[GGA-PBEsol] beta-magnesium silicide, (110) biaxial strain, ε∥ = +1%, ε⊥ = 0: elastic strain energy = 1.838 meV per atom, mean biaxial stress (tension positive) = 1.377 GPa
[GLLB-SC] β-silicon carbide, under 3 GPa: direction-averaged hole mass mh (harmonic mean) = 0.512 m_e [measured: SiC (3C, F-43m) at ambient pressure: hole mass = 0.45 m_e]
[LAK] ordered In0.25Ga0.75P [P-4m2]: theoretical minimum direct band gap = 2.048 eV
[GGA-PBEsol] TiSi3C4 [P-4m2], -1% (001) biaxial strain: direction-averaged hole mass mh (harmonic mean) = 0.641 m_e, G_Hill = 88.24 GPa, Young's modulus E in the Hill approximation = 232.9 GPa, single-crystal elastic constant C11 = 451.8 GPa, single-crystal elastic constant C12 = 44.65 GPa
[SCAN] TaP [P-6m2]: cell volume per atom = 15.6 A^3/atom
[GGA-PBEsol] rock salt magnesium selenide [Fm-3m], +3% uniaxial strain parallel to [110]: theoretical VBM–CBM gap = 1.46 eV [measured: unstrained MgSe (zinc blende, F-43m): band gap = 4.05 eV (300 K)]
[GGA-PBEsol] antiperovskite CdNi3N, +2% (001) biaxial strain: density = 8.969 g/cm³, average nearest-neighbor distance = 2.059 Å, minimum distance from N to its nearest neighbors = 1.867 Å, maximum first-shell bond length around nitrogen = 1.936 Å, ε⊥ (normal to the (001) plane) = -1.669 %
[GGA-PBEsol] RuCuNb2 [P4/mmm] (remark: without LO-TO splitting): ω_max(Γ) = 216 cm⁻¹
[PET-OMAD-S (machine-learned potential)] VZrTiN3 [I4mm]: cell volume per atom = 10.0 A^3/atom
[GGA-PBEsol] TiMoN [P3m1], on the lattice of TiMoC: basal-plane ρλ = 10.89 10⁻¹⁶ Ω m², ρ × λ parallel to the c axis = 10.17 10⁻¹⁶ Ω m²
[r²SCAN] Al2LaGe2 [P-3m1], -1% uniaxial strain parallel to [0001]: cell volume per atom = 22.4 A^3/atom [measured: unstrained Al2LaGe2 (P-3m1): volume = 22.43 Å³/atom (diffraction)]
[PET-MAD-S 1.6+D3(BJ) (machine-learned potential)] Li2NaSb [Fm-3m], under 2.5 GPa: cell volume per atom = 17.5 A^3/atom